Computed values

LaNa2O4Y in #12, under uniaxial strain of -1% in the [100] direction by r2SCAN meta-GGA (remark: doubtful) => average electron effective mass 1.10 mₑ
CdMnTe2 in #8 by DFT-LDA => average electron effective mass 1.15 mₑ
Li2PbSi in #194, 2 GPa by DFT (PBEsol) => cell parameter a 4.777 Å, c 8.294 Å, ρ_calc 5.048 g/cc, mean distance to the closest neighbouring atom 2.731 Å, smallest first-neighbour distance of silicon 2.758 Å, maximum first-shell bond length around silicon 3.072 Å
Heusler TiFe2Sn in Fm-3m, -0.8% biaxial strain in the (001) plane by AM05 => density of electronic states g(E) within roughly 0.2 eV on either side of the Fermi level 0.268 states/eV per atom, average vF 1.563 10⁵ m/s
layered hexagonal aluminium nitride by PBE+D3 (remark: without LO-TO splitting) => highest Γ-point phonon frequency 692 1/cm; vs lab value: AlN (F-43m): highest zone-centre phonon = 646 cm⁻¹ (film, infrared spectroscopic ellipsometry)
PtSeTeZn in #123 by PET-OMAD-S (machine-learned potential) => elastic constant C44 18.52 GPa, VRH Poisson's ratio 0.353, longitudinal sound velocity vl (polycrystalline) 3.844 km s⁻¹, transverse wave speed cT in a polycrystalline solid 1.832 km s⁻¹, Debye temperature from elastic wave velocities 225.9 K
GaSiV6 in #200, biaxial ε∥ = -4.5%, (001) plane by LAK => calculated band gap 0.0 eV
Mo2S3Se in P3m1, +0.5% uniaxial strain along [11-20] by GW (G₀W₀@PBE) => calculated band gap 1.1 eV; vs lab value: Mo2S3Se (alloy, P63/mmc): optical gap = 1.79 eV (1 layer, photoluminescence)
CdF8Sr3 in #12 by DFT (PBEsol) => cell volume per atom 15 Å^3/atom
As3LuW in #167 by DFT (PBEsol) => formation energy -0.2 eV/atom
BiNi2PSr in #107 by DFT-LDA (remark: doubtful: it includes the strain energy of another functional's geometry) => formation energy -0.6 eV/atom
GaInS2, nanosheet by HSE06@PBE (remark: doubtful) => ionization energy 7.1 eV
ZrN in P63/mmc, +0.8% biaxial strain in the (0001) plane by r2SCAN meta-GGA => density of electronic states g(E) within roughly 0.2 eV on either side of the Fermi level 0.260 states/eV per atom, ΔE vs. the undeformed cell 2.680 meV/atom, direction-averaged in-plane stress σip (positive for tension) 4.713 GPa
CoNiSi4 in R-3m, +1% uniaxial strain along [11-20] by DFT-LDA => density of electronic states g(E) within roughly 0.4 eV on either side of the Fermi level 0.214 states/eV per atom
Mo2SeTa2Te7 in #6, biaxial ε∥ = +1.5%, (001) plane by r²SCAN+rVV10 => cell volume per atom 26 Å^3/atom
Ge2O6TiZr in #160, under uniaxial strain of +2.4% in the [0001] direction by HSE06 hybrid DFT => calculated minimum direct band gap 3.764 eV
In3O6Sc in #164 by DFT (PBE) => lowest zone-centre optic mode frequency (negative when imaginary) -63.06 1/cm
magnesium molybdate in #141 by DFT-LDA => hole conductivity effective mass (directional harmonic mean) 3.624 mₑ
Cu3Pt in #221 by MACE-MPA-0 (machine-learned potential) => VRH shear modulus G 57.35 GPa, modulus of elasticity (Hill average) 153.0 GPa, elastic constant C11 192.7 GPa, elastic constant C12 134.2 GPa, elastic constant C44 89.79 GPa, VRH Poisson's ratio 0.334
Nb3Se6Ta in #6 by GFN1-xTB (tight binding) => density of electronic states g(E) within roughly 0.2 eV on either side of the Fermi level 0.835 states/eV per atom
Al8In2P5Sb5 in #8 by PET-OMAD-S (machine-learned potential) => lowest zone-centre optic mode frequency (negative when imaginary) 35.31 1/cm
Ge3Hf3N8 in #166 by DFT (PBEsol) => cell volume per atom 12 Å^3/atom
MnO6PbSr2 in #164 by CHGNet 0.3.0 (machine-learned potential) (remark: not the ground state) => cell volume per atom 15 Å^3/atom
cubic double perovskite O6Pb2ScTa by AM05 => calculated minimum direct band gap 2.568 eV